Simulation summary

Compound  Space group  System  experimental value  Functional  Remark  Result
Ta3Nb5N8  P3m1  -3% biaxial strain in the (0001) plane  -  r²SCAN  -  unit-cell parameter a 2.860 Å; unit-cell parameter c 23.32 Å; density ρ 11.26 g/cm^3; avg. NN distance r$_{NN}$ 2.199 Å; shortest Nb–neighbor distance in the first coordination shell 2.200 Å; d$_{max}$ from Nb to its first coordination shell 2.209 Å
cubic perovskite lanthanum orthoferrite  -  under 4 GPa pressure  -  revPBE  -  mean density of states in a window of roughly ±0.2 eV centred on E$_{F}$ 0.459 states/eV per atom; spin polarization near E$_{F}$ -54.03 %
potassium chromite (KCrO$_{2}$)  C2/m, #12  (100) plane strained biaxially by +1%  -  GGA-PBEsol  -  largest atomic spin magnetic moment 2.601 Bohr magnetons; elastic strain energy 1.489 meV/atom; avg. in-plane stress (+ = tension) 2.219 GPa
Al$_{3}$As$_{2}$Sb  P3m1, #156  -  -  r²SCAN  -  harmonic mean of the directional hole effective masses 0.258 mₑ
CdI2-type hafnium diselenide  -  -1.5% biaxial strain in (0001), no Poisson relaxation  unstrained HfSe2 (P-3m1): band gap 1.1 eV  PBE+D3(BJ)  doubtful: the gap is so narrow that the bands may be crossed or inverted  calculated energy band gap 0.06 eV
Nb$_{2}$PbSrO$_{6}$  P4/mmm, #123  (001) plane strained biaxially by +1%  -  GGA-PBE  -  strain perpendicular to the (001) plane -0.686 %
ordered FeHf$_{0.5}$Ti$_{0.5}$O$_{3}$  R3, #146  -  -  DFT-LDA  doubtful: the run may have ended in a false, metastable or unconverged electronic or spin state  unit-cell parameter a 4.938 Å; unit-cell parameter c 14.08 Å; density ρ 7.274 g/cm^3; avg. NN distance r$_{NN}$ 1.943 Å; shortest Hf–neighbor distance in the first coordination shell 2.009 Å; d$_{max}$ from Hf to its first coordination shell 2.141 Å
L10 FeNi  P4/mmm, #123  (001) plane strained biaxially by +1%  -  CHGNet 0.3.0 (machine-learned potential)  without LO-TO splitting  maximum zone-center phonon frequency (no LO-TO splitting) 154 cm-1
Ta$_{2}$AgLaO$_{7}$  I$\bar{4}$m2, #119  -  -  HSE  -  calculated lowest direct bandgap 2.644 eV
ordered MoS$_{1.25}$Se$_{0.75}$  Cm, #8  -3.6% biaxial strain in (100), no Poisson relaxation  -  GFN1-xTB (tight binding)  doubtful: it relaxed to a cell whose proportions differ from the given one's by over 8%  calculated energy band gap 1.22 eV
GeHfO$_{3}$  Amm2, #38  cell parameters taken from GeTiO$_{3}$  -  GGA-PBE  -  calculated lowest direct bandgap 2.953 eV
γ-gallium(II) selenide  -  +2% biaxial strain in (0001), no Poisson relaxation  -  optB88-vdW  -  elastic strain energy 7.050 meV/atom; avg. in-plane stress (+ = tension) 2.012 GPa
Fe2CoPt2Ir3  Pmm2  -1% biaxial strain in the (010) plane  -  GGA-PBEsol  -  magnetic moment per atom 0.91 Bohr magnetons per atom
NiPt$_{2}$Fe  P4/mmm, #123  -  -  r²SCAN  doubtful  average Fermi velocity 4.212 10⁵ m/s
Ni2AgCuAl2  Amm2  on the lattice of Ni2AgCuIn2  -  GGA-PBE  -  calculated energy band gap 0.00 eV
ilmenite-type SnMnO3  R-3  at 7.5 GPa  -  PBEsol+U  -  calculated energy band gap 0.95 eV
β-sodium disulfide  -  under 6 GPa pressure  NaS (R-3m) at ambient pressure: volume 26.23 Å³/atom (diffraction)  optB88-vdW  -  mean atomic volume 19.2 Å³ per atom
Pd4Au3Ag2Sn3  P-3m1  -  -  PET-OMat-S (machine-learned potential)  -  mean atomic volume 18.1 Å³ per atom
Al$_{4}$Ga$_{2}$PAs$_{5}$  Cm, #8  -  -  MACE-MPA-0 (machine-learned potential)  -  bulk modulus K 80 GPa
GaSBr  -  sheet, on the lattice of CrSBr  -  HSE  -  EA 4.39 eV
K2La2Si3O10  I4/mmm  -  -  GGA-PBEsol  -  bulk modulus K 122 GPa
PtCo$_{3}$Si$_{4}$  R3, #146  -  -  GFN1-xTB (tight binding)  -  wavenumber of the lowest-lying optical phonon at the Brillouin zone centre (negative if imaginary) 92.85 cm-1
GaCaLiAs$_{2}$  P3m1, #156  (0001) plane strained biaxially by -2.4%  -  GGA-PBEsol  -  elastic strain energy 9.583 meV/atom; avg. in-plane stress (+ = tension) -3.081 GPa
Zn$_{16}$Co$_{7}$Hf$_{6}$  Fm$\bar{3}$m, #225  -  -  GGA-PBE  -  mean atomic volume 14.6 Å³ per atom
ordered PtGe$_{0.5}$Si$_{0.5}$  Pmn2$_{1}$, #31  -0.75% uniaxial strain parallel to [010]  -  GGA-PBE  -  mean density of states in a window of roughly ±0.2 eV centred on E$_{F}$ 0.228 states/eV per atom
WMoO6  P4/nmm  -  -  GGA-PBE  -  mean atomic volume 14.5 Å³ per atom
wurtzite aluminum antimonide  -  -  AlSb (F-43m): shear modulus 31.9 GPa, Young's modulus 83 GPa (polycrystal, 298 K)  DFT-LDA  -  arithmetic mean of the Voigt and Reuss shear moduli 31.45 GPa; E$_{VRH}$ 79.58 GPa; relative total energy (I$\bar{4}$m2 phase taken as zero) -236.0 meV/atom
Ga$_{2}$InSbAs$_{2}$  P3m1, #156  -  -  PET-OMAD-S (machine-learned potential)  -  arithmetic mean of the Voigt and Reuss shear moduli 27.99 GPa; E$_{VRH}$ 71.60 GPa; C11 95.88 GPa; C12 34.87 GPa; C13 29.57 GPa; C33 106.2 GPa
ordered In$_{0.5}$Ga$_{0.5}$N  P$\bar{4}$m2, #115  -  -  PET-OMat-S (machine-learned potential)  -  wavenumber of the lowest-lying optical phonon at the Brillouin zone centre (negative if imaginary) 145.9 cm-1
TiNbO4  I-4m2  +1.2% biaxial strain in the (001) plane  -  CHGNet 0.3.0 (machine-learned potential)  -  mean atomic volume 12.7 Å³ per atom
BaSr3Si4N8  Cm  -  -  revPBE+D3(BJ)  -  harmonic mean of the directional hole effective masses 0.824 mₑ
ordered InGa$_{0.5}$Al$_{0.5}$S$_{3}$  P$\bar{6}$m2, #187  -  -  PBEsol+D3(BJ)  -  electron band mass 0.09 mₑ